Simulation summary

Crystal; Space group; Case; Method; Remark; Result; experiment
GaAl2BN4; I-42m; -3% biaxial strain in the (001) plane; vdW-DF2; -; "E_strain 20.88 meV per atom; mean in-plane normal stress in the tension-positive convention -11.64 GPa"; -
L12 Fe3Ga; Pm-3m; -; PBEsol+DMFT; -; "maximum long-time d-shell magnetic moment in the paramagnetic phase 1.769 Bohr magnetons; largest unscreened (instantaneous) d-shell local moment 2.320 Bohr magnetons"; -
HfNb2Si2C5; P3m1; -; r2SCAN; -; E_form -0.1 eV atom⁻¹; -
AgNCS; P2_1/m; -; r2SCAN+D3(BJ); -; highest Γ-point phonon frequency of the simulation cell 2138 cm-1; -
Rb2O (rubidium oxide); R-3m; -; HSE06; -; theoretical energy gap 1.2 eV; -
ordered Hf0.75Ti0.25S2; R-3m; -; PET-OMAD-S (machine-learned potential); -; volume per atom 21 Å3/atom; -
TiSiO4 (titanium orthosilicate); I4_1/a; -; HSE06; -; theoretical energy gap 4.2 eV; -
ZnPb5Se6; C2/m; -; r2SCAN; doubtful; "mean high-frequency relative permittivity 15.20; n_avg (long-wavelength limit, mean over directions) 3.899"; -
CuAgS4O10; P-1; using the CuAgSe4O10 cell parameters; HISS; -; theoretical energy gap 1.6 eV; -
Pb4S3O5; P1; -; rev-vdW-DF2; doubtful: it includes the strain energy of another functional's geometry; energy of mixing ΔE_mix (reference states: PbO2 and PbS2, both in space group Pbcn) 234.2 meV per atom; -
NaScIn2Cl6; R3; -; GW (G₀W₀@HSE06); -; theoretical Eg^dir 5.911 eV; -
rhombohedral silver fulminate (AgNCO); -; -; HSE06; -; theoretical energy gap 4.3 eV; -
Gd3ScO; Pm-3m; -; rMS-RPBEl; not the ground state; "mean density of states in a window of roughly ±0.2 eV centred on EF 0.915 states/eV per atom; spin polarisation near the Fermi level -24.78 %; maximum site-projected spin moment 6.978 Bohr magnetons"; -
Pb2SnSTe2; Imm2; -; HSE06; -; "theoretical density 7.249 g/cm³; average nearest-neighbor distance ⟨dNN⟩ 3.026 angstrom; average bond length from S to its 6 closest atoms 3.045 angstrom"; -
YLu2F3Br6; C2/m; under uniaxial strain of +0.5% in the [001] direction; r2SCAN+D3(BJ); -; "maximum first-shell bond length around fluorine 2.154 angstrom; average lateral strain -0.207 %"; -
TaNb2Co2Mo; Cmmm; using the TaNb2W2Mo cell parameters; r2SCAN; -; magnetic moment per atom 0.5 μB per atom; -
Cs5AuO2Se; P4/mmm; -; HSE06; -; volume per atom 38 Å3/atom; -
BaLaSc2O6; Fm-3m; -; LDA; -; mean density of states in a window of roughly ±0.2 eV centred on EF 0.754 states/eV per atom; -
C15 NbCo2; Fd-3m; +1% uniaxial strain along [111]; LDA; -; "mean density of states in a window of roughly ±0.2 eV centred on EF 1.533 states/eV per atom; E_strain 1.395 meV per atom; uniaxial stress (+ tensile, − compressive) 3.700 GPa"; -
Mg3Y3Zn2Al; P-62m; -; PBEsol; -; theoretical energy gap 0.0 eV; -
β-Co2As2O7; C2/m; -; HISS; -; volume per atom 12 Å3/atom; Co2As2O7 (P-1): volume = 11.81 Å³/atom (295 K, diffraction)
WTa3C4; Amm2; -; HSE06; -; theoretical energy gap 0.0 eV; -
BaAsH; P21/m; -; MGGAC; -; reciprocal of the direction-averaged inverse hole effective mass 0.384 m_0; -
LaHTeS; Pm; -; HSE06; -; E_form -1.3 eV atom⁻¹; -
BeCd3Te3S; Cm; -; PBEsol; doubtful; static dielectric constant ε0 11; -
Ba2N2F; C2/c; biaxially strained by +2% in the (001) plane, cell otherwise fixed; r2SCAN; -; "mean density of states in a window of roughly ±0.2 eV centred on EF 0.387 states/eV per atom; E_strain 3.822 meV per atom; mean in-plane normal stress in the tension-positive convention 1.327 GPa"; -
MgGeAs2 (magnesium germanium arsenide); I-42d; -; HISS; -; volume per atom 24 Å3/atom; -
Hf3TeSe5; P31m; -; r2SCAN+D3(BJ); -; volume per atom 26 Å3/atom; -
Mg5ZnO6; P-4m2; -; PBEsol; -; volume per atom 15 Å3/atom; -
kesterite-type CZTSe; -; -; HSE06; -; E_form -0.5 eV atom⁻¹; formation enthalpy = -392 kJ/mol (calorimetry of direct synthesis from the elements)
Zn4STe3; Cm; -; TASK; -; reciprocal of the direction-averaged inverse hole effective mass 0.301 m_0; -
La3YTe4F4; P2/m; -; LDA; doubtful: it includes the strain energy of another functional's geometry; E_form -2.6 eV atom⁻¹; -